| Compound | Space group | System | experiment | Theory | Remark | Result |
|---|---|---|---|---|---|---|
| (001) Mg$_{4}$In$_{4}$Sn surface | I4/mmm | slab thickness = 8.8 Å | - | HSE06 | - | N(E) within ~0.2 eV of E$_{F}$ 0.369 states/eV per atom |
| BaGe$_{2}$As$_{2}$ | P4$_{2}$mc | As-site P, 12.5% P substitution | - | HSE06 | - | a-axis length 7.827 Å; unit-cell edge length c 8.679 Å; average nearest-neighbor distance at the 2-coordinate dopant site 2.329 Å; ΔV$_{atom}$/V$_{atom}$ -0.895 % |
| (010) Ag$_{2}$Se surface | Pnma | slab thickness = 9.6 Å | - | HLE16 | - | IP 6.98 eV |
| MoRu2Al | P4/mmm | (110) surface, 6.3 Å film | - | r²SCAN | - | N(E) within ~0.2 eV of E$_{F}$ 0.828 states/eV per atom |
| In$_{6}$ReO$_{12}$ | R$\bar{3}$ | neutral vacancy on the O sublattice (3-fold site), 38-atom supercell | - | LDA | doubtful: the moment doesn't fit the electron count, so bands are partly filled on this k-mesh | net μ$_{spin}$ per cell 3.779 μ_B; largest local magnetic moment (spin contribution) 1.873 μ_B |
| Zr$_{2}$V$_{2}$CuAg$_{3}$Ga$_{8}$ | Fmm2 | - | - | r²SCAN | - | calculated energy gap 0.00 eV |
| wolframite-type MgMoO$_{4}$ | - | - | MgMoO4 (C2/m): optical gap = 4.97 eV (the energy at which the edge's Urbach tails converge, from 100 to 500 K, by optical absorption, on a single crystal) | HSE06 | - | calculated direct gap E$_{g}$,dir 4.102 eV |
| Pt5SbSi | P4/mmm | - | - | PBEsol | - | calculated energy gap 0.00 eV |
| (110) CdSn$_{4}$Te$_{5}$ surface | I4 | slab thickness = 13.9 Å | - | r²SCAN | - | electron affinity χ 4.19 eV |
| LaYBC2 | I4mm | (100) surface, 5.6 Å film | - | HSE06 | doubtful: it includes the strain energy of another functional's geometry | surface formation energy 1.66 J/m^2 |
| LiScPdSn | F$\bar{4}$3m | neutral vacancy on the Sc sublattice, 32-atom supercell, elemental reference states | - | TM | doubtful: it includes the strain energy of another functional's geometry | formation energy E$_{f}$ 1.77 eV |
| Ga2Mg5Bi | I4/mmm | - | - | PBEsol | doubtful | N(E) within ~0.4 eV of E$_{F}$ 0.333 states/eV per atom; ΔE$_{mix}$ vs. Pm$\bar{3}$m GaBi$_{3}$ and Pm$\bar{3}$m GaMg$_{3}$ -49.86 meV atom⁻¹ |